Task: estimate the DFT-PBE result for Cu3Bi2 in P-3m1, trigonal.
Answer: electronic DOS in a window of about ±0.2 eV centered on the Fermi energy 0.412 states/eV per atom

Task: estimate the PBE+U result for Zn2Cr3FeO8 in C2/m, monoclinic.
Answer: unit-cell parameter a 10.37 angstrom, unit cell dimension b 6.016 angstrom, cell parameter along the c axis 6.005 angstrom and lattice angle β of the conventional cell 125.3 degrees

Task: estimate the MACE-MPA-0 (machine-learned potential) result for Ba2SnPbO6 in P4/mmm (remark: without LO-TO splitting).
Answer: highest optical phonon frequency at Γ 608 cm^-1

Task: estimate the GFN1-xTB (tight binding) result for In3Ga3As5Sb in Cm (+0.75% uniaxial strain along [010]).
Answer: E_strain 0.210 meV per atom and uniaxial normal stress (compression negative) 0.363 GPa

Task: estimate the PBE+D3 result for AgCuS2 in P21/c (+2.4% biaxial strain in the (001) plane).
Answer: theoretical VBM–CBM gap 0.0 eV

Task: estimate the DFT-r2SCAN result for PtPdSi2 in Pmc2_1, orthorhombic (under uniaxial strain of -1% in the [001] direction).
Answer: unit-cell parameter a 3.548 angstrom, unit cell dimension b 6.056 angstrom, cell parameter along the c axis 5.545 angstrom, mass per unit volume 9.969 g cm⁻³, avg. NN distance rNN 2.425 angstrom and shortest bond length from Pd to its first coordination sphere 2.444 angstrom

Q: What does DFT-PBEsol give for InAl3N4 in P3m1, trigonal ((0001) biaxial strain, ε = -1.5%) (remark: doubtful)?
A: The average high-frequency dielectric constant is 5.369.

Q: What does MACE-MPA-0+D3(BJ) (machine-learned potential) give for AgCl in P63mc?
A: The average volume per atom is 27 A^3/atom.
As measured, AgCl (Fm-3m) has a volume of 21.33 Å³/atom (diffraction).

Task: estimate the HSE06@PBE result for Al3GaO6 in R3, rhombohedral.
Answer: theoretical VBM–CBM gap 6.3 eV
As measured, Al3GaO6 (alloy, R-3c) has a band gap of 7.88 eV (film, XPS energy-loss onset).

Task: estimate the DFT-PBEsol result for Sc2Cd3SnO8 in Cm, monoclinic (under uniaxial strain of +1% in the [001] direction).
Answer: conduction-band effective mass 0.30 m₀

Q: What does DFT-PBEsol give for In5Sb4Bi in R3m, rhombohedral (under uniaxial strain of +1.5% in the [0001] direction)?
A: The unit-cell parameter a is 4.627 angstrom, the cell parameter along the c axis is 57.58 angstrom, the mass per unit volume is 5.927 g cm⁻³, the avg. NN distance rNN is 2.842 angstrom, the shortest bond length from Sb to its first coordination sphere is 2.837 angstrom and the maximum first-shell Sb–neighbour separation r_max is 2.847 angstrom.

Q: What does DFT-PBEsol give for 9R Li in R-3m?
A: The unit-cell parameter a is 3.037 angstrom, the cell parameter along the c axis is 22.61 angstrom, the mass per unit volume is 0.574 g cm⁻³, the avg. NN distance rNN is 3.037 angstrom, the shortest bond length from Li to its first coordination sphere is 3.037 angstrom and the maximum first-shell Li–neighbour separation r_max is 3.065 angstrom.
In experiments on Li (R-3m), a = 3.101, c = 22.765 Å (20 K, diffraction). In experiments on Li (Im-3m), the density is 0.535 g/cm³ (293 K).